DFT results

Q: What does WC give for Se substituting for P (site 1 of 4) in Ga5AlP6 in Pmm2 (1 in 12)?
A: The computed max. energy gap near EF is 1.124 eV and the computed highest occupied to lowest unoccupied eigenvalue gap is 0.000 eV.

Q: What does DD-r²SCANH give for a tantalum dopant on a calcium site (Ta(Ca)) in monoclinic CaV2O6 in No. 12 (dopant: Ta, 25%) (remark: doubtful: the k-mesh, or the interpolation on it, may be too coarse)?
A: The computed max. energy gap near EF is 1.327 eV and the computed highest occupied to lowest unoccupied eigenvalue gap is 1.327 eV.

Task: estimate the GW (G0W0 from r²SCAN) result for Ga2AlPAs2 in Cm.
Answer: computed max. energy gap near EF 1.871 eV and computed highest occupied to lowest unoccupied eigenvalue gap 1.871 eV

Q: What does r²SCAN0 give for a boron dopant on a germanium site (B(Ge)) in rutile GeO2 in No. 136 (dopant: B, 6.25%) (remark: doubtful)?
A: The computed max. energy gap near EF is 3.143 eV.
As measured, undoped GeO2 (rutile, P42/mnm) has a band gap of 4.68 eV.

Q: What does DD-RSH-CAM give for a manganese dopant on a chromium site (Mn(Cr)) in rhombohedral Na3CrH6 in No. 148 (site fraction 1/7) (remark: doubtful)?
A: The computed max. energy gap near EF is 5.979 eV.

Q: What does optPBE-vdW give for the neutral fluorine interstitial (F(i)) in monoclinic In3AlP3As in No. 8 (32-atom simulation cell)?
A: The computed max. energy gap near EF is 0.889 eV and the computed highest occupied to lowest unoccupied eigenvalue gap is 0.000 eV.

Task: estimate the HSE result for Pd substituting for Ge in orthorhombic CuGeO3 in Pmma (25% Pd) (remark: not the ground state; doubtful: the moment doesn't fit the electron count, so bands are partly filled on this k-mesh).
Answer: computed max. energy gap near EF 0.918 eV, computed highest occupied to lowest unoccupied eigenvalue gap 0.000 eV, net μ_spin per cell 1 μB and highest spin magnetic moment among all atomic sites 0.751 μB
Experimentally, undoped CuGeO3 (orthorhombic chain germanate, Pmma) has a band gap of 3.5 eV (optical absorption).

Task: estimate the HSE result for a strontium dopant on a barium site (Sr(Ba)) in monoclinic Ba2ThAg2Se5 in No. 12 (site fraction 1/6).
Answer: computed max. energy gap near EF 1.801 eV and computed highest occupied to lowest unoccupied eigenvalue gap 1.801 eV